Calculated properties

compound & symmetry & system & functional & remark & result & measured \\
\hline
In$_4$AsSb$_3$ & #25 & - & MACE-MPA-0 (machine-learned potential) & - & volume 34.5 Å³ per atom & - \\
Au$_8$In$_3$Sn & #160 & - & optB88-vdW & - & density of states within about 0.4 eV of the Fermi level 0.411 states/eV per atom & - \\
C$_4$H$_{20}$Cl$_6$Ir$_2$O$_6$ & #2 & +3% uniaxial deformation along [100], cell otherwise fixed & HSE12 & - & calculated band gap 4.27 eV & - \\
Li$_5$BiO$_5$ & #12 & - & DFT (r2SCAN) & - & hole mass (harmonic mean over directions) 1.167 m_e & - \\
Ta$_2$NbN$_3$ & #174 & (0001) biaxial strain, ε = -0.75% & DFT (r2SCAN) & - & volume 11.3 Å³ per atom & - \\
Bi$_2$RuCoO$_6$ & #12 & - & TPSS & - & net magnetic moment 0.20 μB per atom & - \\
Cs2KCoC6N6 & Fm-3m & - & AK13 & - & calculated smallest direct gap 4.625 eV & - \\
Fe$_3$TlCd$_2$ & #123 & - & PBEsol+DMFT & - & largest lasting moment of a d shell in the paramagnet 2.358 μB; largest instantaneous moment of a d shell 2.573 μB & - \\
C$_7$H$_7$NO$_2$S$_4$ & #14 & at 1 GPa & rVV10 & - & volume 11.3 Å³ per atom & C7H7NO2S4 (P21/c) at ambient pressure: volume 11.97 Å³/atom (100 K, diffraction) \\
YPtPdIn & #186 & - & MS-PBEl & doubtful: it includes the strain energy of another functional's geometry & formation energy -0.94 eV per atom & - \\
Nb$_7$W & #139 & - & DFT (r2SCAN) & - & elastic constant C33 273.3 GPa; elastic constant C44 18.43 GPa; Poisson's ratio (Hill average) 0.425; longitudinal speed of sound in a polycrystal 4.825 km/s; transverse speed of sound in a polycrystal 1.739 km/s; elastic Debye temperature 225.8 K & - \\
ZrSnSSe$_3$ & #8 & (100) biaxial strain, ε = +1.6% & r2SCAN+D3(BJ) & - & longest distance from Sn to its first shell of neighbours 2.786 Å; strain normal to the (100) plane -1.453 % & - \\
Ti2VPtN & P4/mmm & -1.5% biaxial strain in the (110) plane & LDA (VWN) & - & density of states within about 0.2 eV of the Fermi level 0.689 states/eV per atom & - \\
Nb7Ge & I4/mmm & - & MACE-MPA-0 (machine-learned potential) & - & bulk modulus 181 GPa & - \\
Sr$_2$Mg$_2$ZnAu$_3$Al$_4$ & #8 & - & DFT-PBEsol & doubtful & density of states within about 0.4 eV of the Fermi level 0.380 states/eV per atom & - \\
trinickel silicide & #225 & - & DFT (r2SCAN) & - & density 8.078 g/cm³; mean distance to the nearest neighbour 2.389 Å; lattice constant a 5.516 Å; mean distance from the Ni site to its 8 nearest neighbours 2.389 Å & Ni3Si (cubic, Pm-3m): density 7.9 g/cm³ \\
Ag5Se2Cl & C2/m & - & DFT (r2SCAN) & - & mean electron effective mass 0.24 electron masses & - \\
Ag2CrO3 & Pnna & - & PBE+U & - & largest spin moment on one atom 2.910 μB & - \\
cinnabar (mercury sulfide) & #154 & (11-20) biaxial strain, ε = +1.5% & HSE06+D3 & doubtful: two programs disagree under rev-vdW-DF2 & calculated band gap 2.63 eV & unstrained HgS (cinnabar (alpha), P3121): band gap 2.1 eV (direct) \\
LaMnNP & #129 & (001) biaxial strain, ε = -1.5% & MACE-MPA-0 (machine-learned potential) & - & volume 14.5 Å³ per atom & - \\
Ga$_6$P$_2$AsSb$_3$ & #156 & - & DFT-PBEsol & - & elastic constant C44 29.30 GPa; Poisson's ratio (Hill average) 0.251; Vickers hardness (empirical estimate) 5.525 GPa; longitudinal speed of sound in a polycrystal 4.617 km/s; transverse speed of sound in a polycrystal 2.662 km/s; elastic Debye temperature 302.3 K & - \\
Co2SSe2 & R-3m & on the lattice of Mn2SSe2 & PBEsol+DMFT & - & calculated band gap 0.00 eV & - \\
monoclinic silver carbonate & - & - & hybrid DFT (HSE06) & - & calculated band gap 1.90 eV & band gap 2.5 eV (monoclinic) \\
KC$_2$N$_2$I & #12 & uniaxial [010] strain of +2% & DD-RSH-CAM & - & calculated band gap 7.91 eV & - \\
WCoGe & #62 & - & OFR2 & doubtful: it includes the strain energy of another functional's geometry & formation energy 0.01 eV per atom & - \\
Sr$_2$PtZn$_3$Ga$_4$ & #115 & - & MS-B86bl & - & formation energy -0.46 eV per atom & - \\
ZnCd7SeTe7 & Pmm2 & - & M06 & - & calculated smallest direct gap 1.688 eV & - \\
Au$_2$SnSb & #123 & uniaxial [110] strain of +0.8% & revTPSS & - & calculated band gap 0.00 eV & - \\
Sn$_2$Cd$_2$Se$_3$Te & #12 & - & PET-OMat-S+D3(BJ) (machine-learned potential) & - & volume 25.8 Å³ per atom & - \\
VSiC$_2$ & #156 & uniaxial [11-20] strain of -1% & hybrid DFT (HSE06) & - & density of states within about 0.4 eV of the Fermi level 0.212 states/eV per atom & - \\
TiPtSn2S8 & P2/m & - & BEEF-vdW & doubtful & mean electron effective mass 1.04 electron masses & - \\
Ga5N4Sb & R3m & +1% biaxial strain in the (0001) plane, other dimensions held & vdW-DF-cx & - & density of states within about 0.2 eV of the Fermi level 0.134 states/eV per atom & - \\